{"compound": "triclinic BiNbO4", "system": "Ru substitutional on Nb (Ru_Nb) (site 1 of 2), 1/4 substitution", "expt.": "BiNbO4 (P-1): optical gap = 3.36 eV (at an unstated temperature, by diffuse reflectance, on a polycrystal)", "method": "r2SCAN+D3(BJ)", "calculated largest energy gap near the Fermi level [eV]": 0.896, "calculated E_gap (HOMO-LUMO) [eV]": 0.896}
{"compound": "CdO", "space_group": "Pmmn", "expt.": "CdO (phase not stated): band gap = 0.84 eV (low-temperature data where available)", "method": "HSE06 hybrid DFT", "calculated largest energy gap near the Fermi level [eV]": 1.264, "calculated E_gap (HOMO-LUMO) [eV]": 1.264}
{"compound": "1T-SnSe2", "space_group": "P-3m1", "system": "vanadium substitutional on Sn, x_V = 11.1%", "expt.": "undoped SnSe2 (1T layered hexagonal (trigonal), P-3m1): band gap = 1.0 eV (optical absorption)", "method": "HSE06+D3(BJ)", "calculated largest energy gap near the Fermi level [eV]": 0.735, "M_tot per cell [μB]": 1.005, "largest local spin magnetic moment μ_spin [μB]": 1.915}
{"compound": "Mg2Cd3Se2Te3", "space_group": "I-4m2", "system": "Be substitutional on Mg (Be_Mg), 1/6 substitution", "method": "r2SCAN meta-GGA", "calculated largest energy gap near the Fermi level [eV]": 1.567, "calculated E_gap (HOMO-LUMO) [eV]": 1.567}
{"compound": "Cu2B2S3Se", "space_group": "C2", "system": "Hg substitutional on Cu (Hg_Cu), 1/8 substitution", "method": "DFT-LDA", "calculated largest energy gap near the Fermi level [eV]": 0.994, "calculated E_gap (HOMO-LUMO) [eV]": 0.000}
{"compound": "stannite Cu2CdGeSe4", "system": "S substitutional on Se (S_Se), 1/16 substitution", "expt.": "undoped Cu2CdGeSe4 (α, stannite type, I-42m): band gap = 1.2 eV", "method": "HISS", "calculated largest energy gap near the Fermi level [eV]": 1.312, "calculated E_gap (HOMO-LUMO) [eV]": 1.312}
{"compound": "CdSe", "space_group": "R3m", "expt.": "CdSe (hexagonal): band gap = 1.75 eV (A valence band)", "method": "DFT-LDA", "calculated largest energy gap near the Fermi level [eV]": 0.340, "calculated E_gap (HOMO-LUMO) [eV]": 0.340}
{"compound": "ZnO", "space_group": "P3m1", "expt.": "ZnO (hexagonal): band gap = 3.3 eV (4 K, direct)", "method": "HISS", "calculated largest energy gap near the Fermi level [eV]": 3.366, "calculated E_gap (HOMO-LUMO) [eV]": 3.366}
{"compound": "Cd4ZnSeTe4", "space_group": "Cm", "system": "Al substitutional on Cd (Al_Cd) (site 3 of 4), x_Al = 12.5%", "method": "r2SCAN meta-GGA", "calculated largest energy gap near the Fermi level [eV]": 1.128, "calculated E_gap (HOMO-LUMO) [eV]": 0.000}
{"compound": "In2Ga2PAs3", "space_group": "Cmm2", "method": "HSE06 hybrid DFT", "calculated largest energy gap near the Fermi level [eV]": 0.846, "calculated E_gap (HOMO-LUMO) [eV]": 0.846}
{"compound": "Ca2SnO4", "space_group": "Pbam", "system": "Sc substitutional on Ca (Sc_Ca), 1/8 substitution", "expt.": "undoped Ca2SnO4 (Pbam): band gap = 5.05 eV", "method": "HSE06 hybrid DFT", "calculated largest energy gap near the Fermi level [eV]": 4.043, "calculated E_gap (HOMO-LUMO) [eV]": 0.000}
{"compound": "Mg3CdZn2Te6", "space_group": "P1", "method": "HSE06 hybrid DFT", "calculated largest energy gap near the Fermi level [eV]": 2.323, "calculated E_gap (HOMO-LUMO) [eV]": 2.323}